First-principles data

formula	symmetry	case	measured	theory	remark	result
AlB2-type Si2Th	-	-	a = 4.136, c = 4.126 Å (hexagonal)	rVV10	-	lattice constant a 4.165 Å; lattice constant c 4.184 Å
rock-salt SbY	-	-	bulk modulus 58 GPa	HSE06	-	bulk modulus 64 GPa
AsCNb2 MAX phase	-	-	bulk modulus 224 GPa (MAX phase)	revPBE	-	bulk modulus 199 GPa
CsSnI3 (cesium tin iodide)	Pnma, no. 62	geometry from r2SCAN plus rVV10 nonlocal correlation	-	G0W0 from r2SCAN, plus r2SCAN's shift by spin-orbit coupling	it relaxed far from the starting structure	computed least direct gap 1.22 eV
hcp Tc	P6_3/mmc, no. 194	-	-	GGA-PBEsol	-	elastic constant C33 596 GPa; elastic constant C44 137 GPa; elastic constant C66 140 GPa
Ca5(PO4)3F	P63/m	-	bulk modulus 94 GPa (fluorapatite, mineral, ultrasonic)	HSE06	-	bulk modulus 88 GPa
FePb4S14Sb6	P2_1/c, no. 14	-	-	rev-vdW-DF2	-	spin moment of Fe 0.00 μB
B1 SeSr	-	geometry from r2SCAN plus rVV10 nonlocal correlation	band gap 3.81 eV (NaCl type, single crystal, 2 K, indirect, X conduction band to Gamma valence band)	LC-ωPBE	-	computed band gap 7.7 eV
BLiO3Sr	P2_1/c, no. 14	with r2SCAN cell and atomic positions	-	DD-RSH-CAM with spin-orbit coupling	-	computed least direct gap 8.81 eV
T′-CuNd2O4	-	-	-	PBE0	4f levels left out	computed least direct gap 3.55 eV
Na2MnGe2Se6	I4/mcm	-	-	r2SCAN+D4	-	spin moment of Mn 4.29 μB
BiTeCl	P63mc	-	-	GGA-PBE	-	volume 37 Å³ per atom
AgO3Sb	Fd-3m, no. 227	-	optical gap 2.3 eV (at room temperature, by spectroscopic ellipsometry, on a polished pressed pellet)	B3LYP	-	computed least direct gap 2.20 eV
bixbyite-type S3Tm2	-	-	a = 12.489 Å (diffraction)	SCAN	-	lattice constant a 12.441 Å
BiSbTeSe2	R3m	-	-	BLYP	it relaxed far from the starting structure	volume 49 Å³ per atom
ilmenite FeO3Ti	-	-	-	B3LYP	-	computed band gap 2.6 eV
D024 TiPd3	P63/mmc	-	formation enthalpy -260 kJ/mol	PBE+D3	-	energy of formation -0.7 eV per atom
1T-PdTe2	-	-	formation enthalpy -75.75 kJ/mol, or -0.2617 eV/atom (298.15 K, solution calorimetry)	r2SCAN+D3	-	energy of formation -0.3 eV per atom
Zn3As2 (zinc arsenide)	P4_2/nmc, no. 137	-	Zn3As2 (phase not stated): band gap 0.9 eV	r2SCANh	-	computed band gap 0.7 eV
zinc-blende MnS	-	-	ordered moment 5 μB (β, for Mn, 4.7 K)	rVV10	-	spin moment of Mn 3.76 μB
rock-salt AgCl	-	with r2SCAN cell and atomic positions	smallest direct gap 5.15 eV (single crystal, direct transition at zone centre)	r2SCANh	-	computed least direct gap 4.39 eV
Al2O4Zn spinel	Fd-3m, no. 227	-	-	MS2	-	computed band gap 4.3 eV
D023 Al3Hf	I4/mmm, no. 139	-	a = 3.988, c = 17.14 Å (powder X-ray diffraction)	HSE06+D3	-	lattice constant a 3.923 Å; lattice constant c 16.862 Å
CsCdInTe3 (cesium cadmium indium telluride)	C2/c, no. 15	geometry from r2SCAN plus rVV10 nonlocal correlation	band gap 1.78 eV (monoclinic)	G0W0 from HSE06	-	computed band gap 2.7 eV
BiMn2O5	Pbam	-	bulk modulus 138 GPa (synchrotron powder XRD in diamond anvil cell)	r2SCAN+U, Reuss's bound, as under hydrostatic pressure	-	bulk modulus 137 GPa
HoFeO3 (holmium iron oxide)	Pnma, no. 62	-	optical gap 2.07 eV (taking the gap as direct, at room temperature, from a Tauc plot of absorbance, on a polycrystal)	GGA-PBE	4f levels left out	computed band gap 0.6 eV
rock-salt NaCl	Fm-3m	-	zone-centre LO phonon 264 cm⁻¹ (NaCl structure, 80 K, inelastic neutron scattering)	PBE0	-	highest phonon at Γ with LO-TO splitting 255 cm⁻¹; LO phonon at Γ 255 cm⁻¹
C15 Zn2Zr	Fd-3m, no. 227	-	formation enthalpy -148 kJ/mol (298 K)	rev-vdW-DF2	-	energy of formation -0.3 eV per atom
alpha-MoSi2	I4/mmm	-	shear modulus 191 GPa, Young's modulus 407 GPa (ceramic, sintered), Poisson's ratio 0.165 (tetragonal), C11 417 GPa, C12 115 GPa (C11b, single crystal, 0 K values), C13 87.5 GPa (C11b, single crystal, 0 K values)	r2SCANh	-	isotropic shear modulus 206 GPa; isotropic Young's modulus 475 GPa; isotropic Poisson's ratio 0.154; elastic constant C11 441 GPa; elastic constant C12 118 GPa; elastic constant C13 96.0 GPa
InP (indium phosphide)	-	-	a = 5.869 Å (zincblende, table headed low temperature)	LDA	-	lattice constant a 5.826 Å
double perovskite Ba2NiO6W	-	-	band gap 3.2 eV (powder, UV-visible diffuse reflectance)	BLYP	-	computed band gap 1.5 eV
senarmontite (O3Sb2)	-	-	band gap 4.2 eV (senarmontite)	LAK	-	computed band gap 3.7 eV